hybrid DFT (HSE06) gives a (110)-oriented cubic BAs surface (20.4 Å thick film) an ionization energy of 5.50 eV.
optB88-vdW predicts that a (112̄0)-cut slab of CaAl₂Si₂ (≈8-Å-thick layer) has an ionization energy of 4.15 eV.
DFT (LDA) gives a (100)-oriented Cu₂GaBSe₄ surface (space group I4̄) (13.3 Å thick film) an ionization energy of 5.50 eV.
hybrid DFT (HSE06) gives a (112̄0)-oriented Li₅Cl₃Br₂ surface (space group R3̄m) (7.2 Å thick film) an ionization energy of 7.29 eV.
rev-vdW-DF2 predicts that a nanosheet of In₃GaS₄ (space group Cm) (2-layer) (remark: doubtful) has an ionization energy of 6.40 eV.
PBE+D3(BJ) gives a (100)-oriented LaBiOSe₂ surface (space group P4/nmm) (8.2 Å thick film) an ionization energy of 4.89 eV.
DFT-PBEsol gives the (10-10) surface of ScInN2 (space group R-3m) (3.8 Å film) an ionization energy of 4.43 eV.
PBE+D3(BJ) gives a nanosheet of gamma-GaSe (space group R3m) (3-layer) (remark: doubtful) an ionization energy of 5.30 eV. When GaSe (P-6m2) is measured, the ionisation energy is 5.4 eV (ultraviolet photoemission in ultrahigh vacuum).
DFT-PBEsol predicts that a (112̄0)-oriented YAlO₃ surface (space group R3̄c) (7.9 Å thick film) has an ionization energy of 6.50 eV.
PBE+D3(BJ) gives a (112̄0)-oriented Al₂NP surface (space group R3m) (6.9 Å thick film) an ionization energy of 5.14 eV.
HSE06@PBE gives a (010)-oriented In₂AlPAs₂ surface (space group Imm2) (12.5 Å thick film) an ionization energy of 5.28 eV.
DFT-PBE gives a (112̄0)-oriented MgZnO₂ surface (space group P3m1) (4.9 Å thick film) an ionization energy of 5.71 eV.
rev-vdW-DF2 gives a sheet of orthorhombic PdS2 (space group Pbca) (2 layers) an ionization energy of 5.37 eV.
DFT-PBEsol predicts that a nanosheet of GeO has an ionization energy of 5.75 eV.
DFT-PBEsol predicts that the (100) surface of In2BAs3 (space group Imm2) (9.8 Å film) has an ionization energy of 4.85 eV.
PBE+D3(BJ) gives the (110) surface of θ-Al2O3 (space group C2/m) (5.7 Å film) an ionization energy of 7.11 eV.
DFT-PBEsol gives a (100)-oriented PdSeS surface (space group Pca2₁) (8.5 Å thick film) an ionization energy of 5.16 eV.
DFT (LDA) predicts that a (112̄0)-oriented MgCd₂Zn₂Te₅ surface (space group R3m) (8.9 Å thick film) has an ionization energy of 5.51 eV.
DFT-PBEsol predicts that a nanosheet of Si₃H (outermost H replaced by Br) has an ionization energy of 5.07 eV.
HSE06@PBE gives a (010)-oriented SnGe₄Se₂Te₃ surface (space group Cm) (6.2 Å thick film) an ionization energy of 4.89 eV.
DFT-PBE gives a (112̄0)-oriented Ge₃SSeTe surface (space group P3m1) (9.9 Å thick film) an ionization energy of 4.68 eV.
RPBE predicts that a (001)-oriented wolframite-type ScTaO₄ surface (space group P2/c) (5.1 Å thick film) has an ionization energy of 6.54 eV.
HSE06+D3(BJ) predicts that the (001) surface of rock-salt BaSe (space group Fm-3m) (6.6 Å film) has an ionization energy of 4.72 eV. When BaSe (cubic, Fm-3m) is measured, the ionisation energy is 4.7 eV (298 K, photoelectric threshold).
DFT-PBEsol predicts that the (11-20) surface of InAlSe3 (space group R3c) (10.0 Å film) has an ionization energy of 5.79 eV.
DFT (LDA) gives a (100)-oriented InGaAlAs₃ surface (space group Imm2) (6.2 Å thick film) an ionization energy of 5.10 eV.
HSE06@PBE predicts that a (001)-oriented SrTe₂ surface (space group Pa3̄) (15.9 Å thick film) has an ionization energy of 5.52 eV.
DFT-PBE predicts that a (112̄0)-oriented CdZrCSe surface (space group P3m1) (4.0 Å thick film) has an ionization energy of 4.15 eV.
DFT (r2SCAN) predicts that a (110)-oriented TiSnS₄ surface (space group Imma) (12.5 Å thick film) has an ionization energy of 6.30 eV.
rev-vdW-DF2 gives the (010) surface of gamma-Y2Si2O7 (space group P21/c) (5.4 Å film) an ionization energy of 6.32 eV.
LAK predicts that a (010)-oriented In₂AlPSb₂ surface (space group Imm2) (11.0 Å thick film) has an ionization energy of 4.65 eV.
DFT (LDA) predicts that a (110)-oriented InAlN₂ surface (space group I4̄2d) (8.3 Å thick film) has an ionization energy of 5.57 eV.
HSE06@PBE gives a (010)-oriented Ga₄AlPAs₄ surface (space group Cm) (7.9 Å thick film) an ionization energy of 5.52 eV.